{"formula": "In6P3As2Sb", "sg": "P-4m2", "xc": "PET-MAD-S 1.6 (machine-learned potential)", "volume per atom [Å³/atom]": 28.0}
{"formula": "Ta2PdAu3", "sg": "P4mm, #99", "xc": "GGA-PBEsol", "volume per atom [Å³/atom]": 16.6}
{"formula": "Al2PtPd", "sg": "P4/mmm, #123", "xc": "GGA-PBEsol", "volume per atom [Å³/atom]": 14.2}
{"formula": "aluminum nitride (AlN)", "sg": "Fm-3m, #225", "xc": "WC", "volume per atom [Å³/atom]": 8.3, "lab value": "AlN (P63mc): volume = 10.43 Å³/atom (diffraction)"}